Formula, Symmetry, System, Method, Remark, Result, measured
1T-tantalum(IV) telluride, P3̄m1, -, rev-vdW-DF2, -, volume per atom 28 Å³ per atom, TaTe2 (C2/m): volume 26.32 Å³/atom (diffraction)
TaRuIrCu, Pmmm, -, hybrid DFT (HSE06), -, D(E) averaged from about 0.2 eV below to about 0.2 eV above EF 0.712 states/eV per atom; avg. Fermi velocity vF 3.486 10⁵ m/s, -
Rb2TlI3, Immm, -, DFT (PBEsol), doubtful, CBM effective mass 0.43 m0, -
Cu2Au2Ag, C2/c, -0.75% biaxial strain in the (001) plane, PET-OMat-S (machine-learned potential), -, E(ε) − E(0) 0.879 meV/atom; mean in-plane normal stress in the tension-positive convention -1.217 GPa, -
ZnCd₂Te₃, Cmc2₁, -, DFT (PBEsol), doubtful, ⟨ε∞⟩ 8.726; polarization-averaged long-wavelength refractive index 2.954, -
Ga₂AlNP₂, Imm2, -, DFT (PBEsol), -, harmonic average of the effective mass of holes over crystal directions 0.212 m0; Voigt–Reuss–Hill shear modulus 60.02 GPa; E_Hill 151.8 GPa; polycrystalline Poisson's ratio ν (Hill average) 0.264; empirical-model Hv 9.063 GPa, -
strontium metaniobate, C2/m, -, AM05, -, volume per atom 15 Å³ per atom, SrNb2O6 (P21/c): volume 13.18 Å³/atom (diffraction)
MgIrZn₂, I4̄m2, -, DFT (PBEsol), -, direction-averaged ρλ 11.74 10⁻¹⁶ Ω m²; basal-plane ρλ 12.06 10⁻¹⁶ Ω m²; c-axis resistivity scaling figure of merit (ρ0λ) 11.14 10⁻¹⁶ Ω m²; polycrystalline Poisson's ratio ν (Hill average) 0.349, -
AgZn₂I₅, P1, at 1.5 GPa, DSH, -, calculated smallest valence-to-conduction band gap at the same k-point 4.112 eV, -
Sn3Si6C, Imm2, -, hybrid DFT (HSE06), -, D(E) averaged from about 0.2 eV below to about 0.2 eV above EF 0.092 states/eV per atom, -
Ba₂CoGa, R3m, -, DFT (r2SCAN), -, a-axis length 4.290 Å; lattice parameter c 26.80 Å; volumetric mass density 4.704 g cm⁻³; avg. NN distance rNN 2.894 Å, -
Os₂S₅, C2/m, -, MACE-MPA-0 (machine-learned potential), -, bulk modulus K 54 GPa, -